Crystal & Symmetry & System & Method & Result & measured \\
\hline
TiCo & Pm-3m & - & PBEsol+SOC & density of states N(E) averaged over approximately E$_F$ ± 0.2 eV 1.171 states/eV per atom; highest spin moment of any atom 0.691 μ_B; max. abs. orbital moment on a single atom 0.026 μ_B & - \\
monoclinic BaBiO$_3$ & C2/m, #12 & ε_[001] = -1.5%, uniaxial & PET-OMat-S (machine-learned potential) & atomic volume 17 Å^3/atom & unstrained BaBiO3 (C2/m): volume 16.51 Å³/atom (diffraction) \\